Computed values

## LaAuSb2 in P4/nmm
BLYP results
lattice constant a: 4.578 Å
lattice constant c: 10.951 Å
experiment: a = 4.436, c = 10.432 Å (diffraction)